| formula | space group | case | method | remark | result | measured |
|---|---|---|---|---|---|---|
| fluorite TiO2 | Fm-3m | - | revPBE | - | calculated E_g^dir 1.800 eV | TiO2 (anatase, I41/amd): smallest direct gap = 3.5 eV |
| AlInGa2Zn2O8 | Pm | -1.5% uniaxial strain along [100] | GLLB-SC | - | calculated VBM–CBM gap 3.48 eV | - |
| Cu3In2AlO6 | C2/m | +2% uniaxial strain along [100], other dimensions held | optB88-vdW | - | energy relative to the unstrained structure 5.381 meV/atom; σ (uniaxial, tension positive) 6.545 GPa | - |
| B2 TiCo | Pm-3m | -2.25% uniaxial strain along [111], other dimensions held | DFT (PBE) | - | magnetic moment 0.38 μB/atom | - |
| VSSe | P3m1 | -1% biaxial strain in the (0001) plane | PBE+D3(BJ) | - | calculated VBM–CBM gap 0.00 eV | - |
| In3Al3P5As | Pmm2 | - | DFT (PBE) | - | average electron effective mass 0.13 mₑ | - |
| B1 LaAs | - | - | DFT (PBE) | - | V/N 29.8 A^3/atom | volume = 29.09 Å³/atom (diffraction) |
| WC-type MoN | P-6m2 | -1.5% biaxial strain in the (0001) plane | PET-OMat-S (machine-learned potential) | without LO-TO splitting | top zone-centre optical mode 447 cm^-1 | - |